First-principles data

Calculations on F substituting for O (2-fold site) in CaP2O4H4 [C2/c] (1 in 16) with r2SCAN+D3(BJ) yield a calculated widest gap near the Fermi level of 2.787 eV and a calculated gap between filled and empty levels of 2.077 eV.
With hybrid DFT (HSE06), we obtain for a neutral aluminum vacancy defect (site 4 of 6) in ordered AlAs0.375Sb0.625 [Pm] (64-atom supercell) a calculated widest gap near the Fermi level of 0.838 eV, a net spin moment of the cell of 1 μB and a largest spin moment on one atom of 0.326 μB.
With hybrid DFT (HSE06), we obtain for Cd2Mg3Te6Zn [P-4m2] a calculated widest gap near the Fermi level of 2.335 eV and a calculated gap between filled and empty levels of 2.335 eV.
Calculations on zinc-site boron (4-fold site) in tetragonal zinc orthotitanate (1 in every 8 substituted) with DFT-PBEsol yield a calculated widest gap near the Fermi level of 1.988 eV and a calculated gap between filled and empty levels of 0.000 eV. In experiments on undoped Zn2TiO4 (cubic inverse spinel, Fd-3m), the optical gap is 3.56 eV (direct Tauc plot, phase assigned within multiphase powder, diffuse reflectance Tauc plot).
Calculations on carbon-site bromine (4-fold site) in Al6C3N2 [R-3m] (1 in every 9 substituted) with hybrid DFT (HSE06) (remark: doubtful) yield a calculated widest gap near the Fermi level of 0.572 eV.
Calculations on 2H-tungsten ditelluride with DFT (LDA) yield a calculated widest gap near the Fermi level of 0.855 eV and a calculated gap between filled and empty levels of 0.855 eV. When WTe2 (6-layer polytype, Pmn21) is measured, the band gap is 0.03 eV (film, doped, 2 layers, 10 K, ARPES).
With HSE06+D3(BJ), we obtain for a neutral sulfur vacancy defect (site 1 of 2) in P2S6Ti [R3] (36-atom supercell) a calculated widest gap near the Fermi level of 1.882 eV and a calculated gap between filled and empty levels of 1.882 eV.
Calculations on neutral copper in an interstitial position in ordered In0.125Ga0.75Al0.125N [F-43m] (32-atom supercell) with DFT (r2SCAN) yield a calculated widest gap near the Fermi level of 1.545 eV and a calculated gap between filled and empty levels of 0.000 eV.
Calculations on a neutral Na interstitial in Na2CdSnO4 [P2/m] (32-atom cell) with DFT-PBEsol yield a calculated widest gap near the Fermi level of 1.143 eV and a calculated gap between filled and empty levels of 0.000 eV.
Calculations on zinc-site molybdenum in chalcopyrite zinc silicon phosphide (1 in every 8 substituted) with hybrid DFT (HSE06) yield a calculated widest gap near the Fermi level of 1.060 eV and a calculated gap between filled and empty levels of 1.060 eV. In experiments on undoped ZnSiP2 (chalcopyrite, I-42d), the band gap is 2.15 eV (single crystal, 77 K, pseudodirect, lowest of three valence bands, polarized optical absorption).
Calculations on tellurium-site antimony in AgAlMg2Te4 [I-42m] (1 in every 20 substituted) with hybrid DFT (HSE06) yield a calculated widest gap near the Fermi level of 1.461 eV, a calculated gap between filled and empty levels of 0.959 eV, a net spin moment of the cell of 1 μB and a largest spin moment on one atom of 0.392 μB.
Calculations on ordered AlP0.4Sb0.6 [I-4m2] with hybrid DFT (HSE06) yield a calculated widest gap near the Fermi level of 1.294 eV and a calculated gap between filled and empty levels of 1.294 eV.
With MN15-L, we obtain for Cl substituting for O in MgHOF [Pnma] (1 in 8) a calculated widest gap near the Fermi level of 5.131 eV and a calculated gap between filled and empty levels of 0.000 eV.
Calculations on sulfur-site phosphorus (next to 1 Cd and 3 Mg) in Cd4Mg3S4Se3 [P1] (1 in every 8 substituted) with hybrid DFT (HSE06) yield a calculated widest gap near the Fermi level of 1.185 eV, a calculated gap between filled and empty levels of 1.045 eV, a net spin moment of the cell of 1 μB and a largest spin moment on one atom of 0.314 μB.
With revM06, we obtain for lutetium-site strontium in scheelite-type lutetium orthovanadate [I4_1/a] (1 in every 4 substituted) (remark: doubtful: the moment doesn't fit the electron count, so bands are partly filled on this k-mesh) a calculated widest gap near the Fermi level of 4.152 eV, a calculated gap between filled and empty levels of 0.000 eV, a net spin moment of the cell of 0.747 μB and a largest spin moment on one atom of 0.252 μB. When undoped LuVO4 (I41/amd) is measured, the band gap is 3.8 eV (single crystal).
With RS-DDH, we obtain for ordered GaP0.875As0.125 [P1] a calculated widest gap near the Fermi level of 2.086 eV and a calculated gap between filled and empty levels of 2.086 eV.
Calculations on Ba2TiSnO6 [Fm-3m] with MGGAC yield a calculated widest gap near the Fermi level of 3.640 eV and a calculated gap between filled and empty levels of 3.640 eV.
With hybrid DFT (HSE06), we obtain for bismuth-site antimony in BiGdO4 [C2/c] (1 in every 4 substituted) (remark: doubtful) a calculated widest gap near the Fermi level of 2.566 eV.
Calculations on thorium-site lutetium in FeH6Th [R-3m] (1 in every 4 substituted) with DFT (LDA) yield a calculated widest gap near the Fermi level of 1.081 eV and a calculated gap between filled and empty levels of 0.000 eV.
Calculations on tungsten-site gold in tungsten trioxide [P-42_1m] (12.5% Au doping) with DFT (r2SCAN) (remark: doubtful) yield a calculated widest gap near the Fermi level of 0.484 eV. Experimentally, undoped WO3 (monoclinic, P21/c) has a band gap of 2.8 eV.
With r2SCANh, we obtain for ordered Hg0.5Zn0.5Se0.75Te0.25 [P-4m2] a calculated widest gap near the Fermi level of 0.620 eV and a calculated gap between filled and empty levels of 0.620 eV.
Calculations on Cs3MnO3 [P1] with M06-SX yield a calculated widest gap near the Fermi level of 3.224 eV, a calculated gap between filled and empty levels of 3.224 eV and a largest spin moment on one atom of 3.686 μB.
With r2SCAN+rVV10, we obtain for tungsten-site tantalum in K2O3SW [P-1] (1 in every 4 substituted) a calculated widest gap near the Fermi level of 2.642 eV and a calculated gap between filled and empty levels of 0.971 eV.
With hybrid DFT (HSE06), we obtain for selenium-site bismuth in Cu2O5Sc2Se2Sr3 [I4/mmm] (1 in every 4 substituted) a calculated widest gap near the Fermi level of 1.816 eV and a calculated gap between filled and empty levels of 0.000 eV. When undoped Cu2O5Sc2Se2Sr3 (I4/mmm) is measured, the band gap is 2.9 eV.
Calculations on germanium-site rhenium (site 1 of 3) in CaGe2O5 [P-1] (1 in every 8 substituted) with DFT (LDA) (remark: doubtful) yield a calculated widest gap near the Fermi level of 1.890 eV.
Calculations on gallium-site lead in Ga2In6O8Pt [Fm-3m] (1 in every 4 substituted) with HISS yield a calculated widest gap near the Fermi level of 2.586 eV, a calculated gap between filled and empty levels of 0.000 eV, a net spin moment of the cell of 1 μB and a largest spin moment on one atom of 0.047 μB.
Calculations on silver-site lead (site 1 of 2) in silver ditungstate [P-1] (1 in every 8 substituted) with DFT-PBEsol yield a calculated widest gap near the Fermi level of 1.281 eV and a calculated gap between filled and empty levels of 0.000 eV.
With hybrid DFT (HSE06), we obtain for a neutral fluorine vacancy defect in CuF6LiSr [P312] (27-atom supercell) a calculated widest gap near the Fermi level of 2.779 eV, a calculated gap between filled and empty levels of 2.779 eV, a net spin moment of the cell of 5 μB and a largest spin moment on one atom of 1.314 μB.
Calculations on Se substituting for Sn in Cu2HgSnS4 [I-42m] (1 in 5) with hybrid DFT (HSE06) yield a calculated widest gap near the Fermi level of 1.091 eV and a calculated gap between filled and empty levels of 1.091 eV. When undoped Cu2HgSnS4 (I-42m) is measured, the band gap is 0.9 eV (powder, diffuse reflectance).
With rev-vdW-DF2, we obtain for K substituting for Sr (12-fold site) in Sr2Ta2O7 [Cmcm] (1 in 8) a calculated widest gap near the Fermi level of 3.091 eV and a calculated gap between filled and empty levels of 0.000 eV. In experiments on undoped Sr2Ta2O7 (Cmcm), the band gap is 4.5 eV.
With hybrid DFT (HSE06), we obtain for a neutral Cd-on-Zn antisite (next to 2 S and 2 Se) in Cd3Zn3S4Se2 [P-4m2] (24-atom cell) a calculated widest gap near the Fermi level of 2.175 eV and a calculated gap between filled and empty levels of 2.175 eV.
With hybrid DFT (HSE06), we obtain for a neutral lead vacancy defect (site 1 of 2) in CaPb4S5 [Immm] (30-atom supercell) a calculated widest gap near the Fermi level of 1.520 eV and a calculated gap between filled and empty levels of 0.000 eV.